Calculated properties

When the (110) surface of MoPt2Cu (P4/mmm) (7.8 Å film) is calculated with SOGGA, the D(E) averaged from about 0.2 eV below to about 0.2 eV above E_F is 0.939 states/eV per atom.
We ran hybrid DFT (HSE06) on neutral antisite magnesium on the yttrium sublattice (Mg_Y) in MgY2Cu2 (No. 127) (30-atom cell) and found that its D(E) averaged from about 0.4 eV below to about 0.4 eV above E_F is 0.697 states/eV per atom.
In experiments on undoped HgO (Pnma), the band gap is 2.2 eV (at an unstated temperature). When selenium incorporated on the mercury sublattice (Se_Hg) in montroydite (mercuric oxide) (1 in 16) is calculated with hybrid DFT (HSE06), the calculated max. energy gap near E_F is 1.066 eV and the calculated energy separation between the highest filled and lowest empty states is 1.016 eV.
When a neutral iridium-site vacancy (V_Ir) (12-fold site) in Y2HfIr3 (No. 123) (24-atom cell) is calculated with DFT-PBEsol, the D(E) averaged from about 0.4 eV below to about 0.4 eV above E_F is 0.582 states/eV per atom.
We ran DFT-PBEsol on cobalt incorporated on the zinc sublattice (Co_Zn) in SrAu2ZnSn (No. 119) (1 in 5) and found that its D(E) averaged from about 0.4 eV below to about 0.4 eV above E_F is 0.523 states/eV per atom, its electron spin polarization in an energy window around E_F is -14.27 %, its total magnetization of the cell is 0.952 μ_B and its largest atomic spin magnetic moment is 1.067 μ_B.
When the Ba6Mg5Ag (010) surface (No. 65) (9.0 Å film) is calculated with hybrid DFT (HSE06), the electron work function is 2.6 eV.
When the ordered BaSe0.5Te0.5 (100) surface (No. 59) (11.9 Å film) is calculated with HSEsol, the calculated E_gap is 2.1 eV.
When Ni3Sn2Sb (No. 63) is calculated with HISS, the calculated E_gap is 0.0 eV.
When Sc6Ni3PtCu6 (No. 174) is calculated with PET-OMat-S (machine-learned potential), the Voigt–Reuss–Hill shear modulus is 33.16 GPa, the isotropic Young's modulus in the Voigt–Reuss–Hill (VRH) scheme is 89.43 GPa, the highest Γ-point phonon frequency of the simulation cell is 267.2 cm-1, the enthalpy of mixing ΔH_mix from the P-62m end members Sc3Ni2Cu3 and Sc3Pt2Cu3 is 5.147 meV/atom, the polycrystalline Poisson's ratio ν (Hill average) is 0.349 and the longitudinal sound speed in the polycrystalline material is 4.663 km/s.
When Sr4Ti2MoRuO12 (No. 139) is calculated with HSE12s (remark: doubtful), the directional harmonic mean hole mass ⟨1/m_h*⟩⁻¹ is 4.432 mₑ.
We ran hybrid DFT (HSE06) on bismuth incorporated on the molybdenum sublattice (Bi_Mo) in Mo2GaC MAX phase (No. 194) (1 in 16) and found that its D(E) averaged from about 0.4 eV below to about 0.4 eV above E_F is 0.448 states/eV per atom.
We ran hybrid DFT (HSE06) on a (010)-cut slab of RuSnSe (about 9 Å thick (on the ordered crystal's own axes), with S for the outermost Se) and found that its calculated E_gap is 0.0 eV.
We ran hybrid DFT (HSE06) on a neutral tellurium-site vacancy (V_Te) (site 2 of 2) in Cd3S2Te (No. 8) (36-atom cell, from the pure elements) and found that its E_form is 2.4 eV.
We ran HSEsol on a (110)-cut slab of Ca5PdAu4 (about 8 Å thick, with Ag for the outermost Au) and found that its calculated E_gap is 0.0 eV.
We ran HISS on the MgTl2Cl4 (110) surface (No. 12) (10.8 Å film) and found that its VBM depth below vacuum is 7.1 eV.
When Ni5GeAs2 (No. 71) is calculated with PET-OMat-S (machine-learned potential), the lowest optical phonon frequency at Γ (imaginary shown as negative) is 82.76 cm-1.
We ran TM on Sc3RuAl2 (P4/mmm) and found that its D(E) averaged from about 0.4 eV below to about 0.4 eV above E_F is 0.383 states/eV per atom.
When the CaNiSi2 (001) surface (No. 63) (3.9 Å film) is calculated with hybrid DFT (HSE06), the electron work function is 3.7 eV.
When a neutral Pt interstitial in Y3PtAuAgIn3 (P3) (27-atom cell) is calculated with DFT-PBEsol, the D(E) averaged from about 0.4 eV below to about 0.4 eV above E_F is 0.420 states/eV per atom.
When ordered LaAl0.25Ga0.75 (No. 12) is calculated with DFT (LDA) (remark: doubtful: it includes the strain energy of another functional's geometry), the enthalpy of mixing ΔH_mix from the Cmcm end members LaAl and LaGa is -16.65 meV/atom.
When ScInSnF6 (P3) is calculated with r2SCAN+rVV10 (remark: doubtful), the mean atomic volume is 17 Å^3/atom.
We ran DFT-PBEsol on zinc incorporated on the indium sublattice (Zn_In) in hexagonal gadolinium indate (1 in 6) and found that its total magnetization of the cell is 41 μ_B and its largest atomic spin magnetic moment is 6.852 μ_B.
We ran AM05 on neutral antisite tellurium on the sulfur sublattice (Te_S) (site 2 of 3) in Cd2Hg2S3Te (No. 6) (32-atom cell, from the pure elements) (remark: doubtful: it includes the strain energy of another functional's geometry) and found that its E_form is 0.2 eV.
We ran hybrid DFT (HSE06) on the (101) surface of KGaPo2 (I4/mcm) (8.2 Å film) and found that its ⟨d_NN⟩ is 2.887 angstrom, its geometric slab thickness excluding atomic radii is 6.951 angstrom and its minimum atomic pair distance r_min is 2.555 angstrom.